Task: estimate the DFT (r2SCAN) result for the (111) surface of Pd3Cu (Pm-3m) (11.0 Å film).
Answer: DOS within ~0.2 eV of EF 1.092 states/eV per atom

Task: estimate the DFT (r2SCAN) result for a sheet of SnZrO3 (R-3) (2 layers).
Answer: hole eff. mass (directional harmonic avg.) 0.753 m₀

Q: What does DFT (LDA) give for an atomically thin sheet of Hf3 S5 Te1 (No. 157) (1 layer)?
A: The hole eff. mass (directional harmonic avg.) is 0.220 m₀.

In experiments on GaSe (P-6m2), the band gap is 2.0 eV (300 K).
Task: estimate the HSE06+D3(BJ) result for GaSe (P-6m2).
Answer: calculated widest band gap in the vicinity of the Fermi level 1.848 eV and calculated energy gap between occupied and unoccupied states 1.848 eV

Q: What does hybrid DFT (HSE06) give for a Sb atom occupying a Mo lattice site in molybdenum diphosphide (No. 36) (1 in 12)?
A: The energy of substitution is 5.7 eV.

Task: estimate the DFT (LDA) result for Mo1 Nb1 Se3 Te1 (No. 31) (remark: doubtful: it includes the strain energy of another functional's geometry).
Answer: formation energy -0.7 eV atom⁻¹

Q: What does WC give for a Cd atom occupying a Mg lattice site (next to 12 Mg) in Mg-Y-Mn compound Mg₁₄YMn (No. 187) (1 in 42)?
A: The DOS within ~0.4 eV of EF is 0.551 states/eV per atom, the near-EF spin polarization is -17.38 %, the net spin magnetisation per cell is 12.83 μ_B and the maximum site-projected spin moment is 4.085 μ_B.

Task: estimate the hybrid DFT (HSE06) result for the Sc-Pt-Al compound ScPt₃Al₂ (No. 194).
Answer: calculated energy band gap 0.0 eV

Q: What does hybrid DFT (HSE06) give for an As atom occupying a N lattice site in H1 Hf1 N1 (No. 216) (12.5% As)?
A: The a-axis length is 5.074 Å, the avg. dopant–NN distance (4 neighbors) is 2.419 Å and the relative change in volume per atom is 8.997 %.

Task: estimate the optB88-vdW result for the Sc-Pd-In compound Sc₃Pd₂In₃ (No. 189) (remark: doubtful: it includes the strain energy of another functional's geometry).
Answer: formation energy -0.7 eV atom⁻¹

Q: What does hybrid DFT (HSE06) give for a Zr atom occupying a La lattice site in lanthanum copper oxide (La₂Cu₂O₅) (No. 84) (1 in 8) (remark: doubtful: the cells may differ in a second way, such as a distortion that only some of them made, so their differences needn't come from the stated change)?
A: The DOS within ~0.4 eV of EF is 0.177 states/eV per atom.

Task: estimate the DFT-PBEsol result for an As2 K1 O1 Rb1 Sc2(100) slab (No. 107) (6.5 Å film).
Answer: surface energy γ 0.9 J/m^2